Simulation summary

the ordered Ge0.25Si0.75(100) surface [Pmn21, orthorhombic] (5.9 Å slab, dangling bonds saturated with H) was studied in DFT-PBE, where its valence band maximum below the vacuum level equals 5.18 eV.

An atomically thin sheet of diarsenic triselenide [R-3m, rhombohedral] (2-layer stack) was studied in DFT (LDA), where its valence band maximum below the vacuum level equals 5.41 eV.

Within rev-vdW-DF2, an atomically thin sheet of SnGeSeTe [Pm, monoclinic] (2-layer stack) (remark: doubtful) is found to have a valence band maximum below the vacuum level of 4.97 eV.

A (110) slab of sylvite (muriate of potash) (11.3 Å thick) was studied in PBE+D3(BJ)-ATM, where its valence band maximum below the vacuum level equals 5.77 eV. Experimentally, KCl (Fm-3m) has an ionisation energy of 8.6 eV (slow-electron absorption).

Within LAK, a slab cut parallel to the (101) plane of titanium(IV) oxide (with a thickness of about 10 Å) is found to have a valence band maximum below the vacuum level of 7.15 eV.

An atomically thin sheet of ordered Sc2Se1.5Te1.5 [P2/m, monoclinic] (1-layer) was studied in DFT (LDA), where its valence band maximum below the vacuum level equals 5.65 eV.

the ordered Mg0.75Cd0.25O(010) surface [C2/m, monoclinic] (6.2 Å thick) was studied in DFT-PBE, where its valence band maximum below the vacuum level equals 4.71 eV.

A slab cut parallel to the (100) plane of silicon(IV) oxide (approx. thickness 10 Å, S instead of the outermost O) was studied in HSE06@PBE, where its valence band maximum below the vacuum level equals 5.00 eV.

Within PBE+D3(BJ), an atomically thin sheet of SiSSe [P3m1, trigonal] (1-layer) (remark: doubtful) is found to have a valence band maximum below the vacuum level of 5.89 eV.

Within PBEsol+U, a (001) slab of karrooite (magnesium dititanate) (5.0 Å thick) is found to have a valence band maximum below the vacuum level of 5.66 eV.

the GeSc2Se2Te2(100) surface [Imm2, orthorhombic] (8.4 Å thick) was studied in DFT-PBE, where its valence band maximum below the vacuum level equals 4.63 eV.

The (110) surface of Al3PN2 [Cmc21] (15.1 Å film) was studied in rSCAN, where its valence band maximum below the vacuum level equals 5.97 eV.

An atomically thin sheet of beta-gallium monoselenide (4-layer stack) was studied in PBEsol+D3(BJ), where its valence band maximum below the vacuum level equals 5.17 eV. Experimentally, GaSe (phase not stated) has an ionisation energy of 5.4 eV.

An atomically thin sheet of Sn3S5Se [R3, rhombohedral] (1-layer) was studied in PBE+D3(BJ) (remark: doubtful), where its valence band maximum below the vacuum level equals 6.63 eV.

The (110) surface of GaAlN2 [P4/mmm] (6.2 Å film) was studied in rSCAN, where its valence band maximum below the vacuum level equals 4.47 eV.

Within DFT-PBEsol, the ordered Ge0.5Si0.5O2(100) surface [Cmmm, orthorhombic] (12.1 Å thick) is found to have a valence band maximum below the vacuum level of 8.04 eV.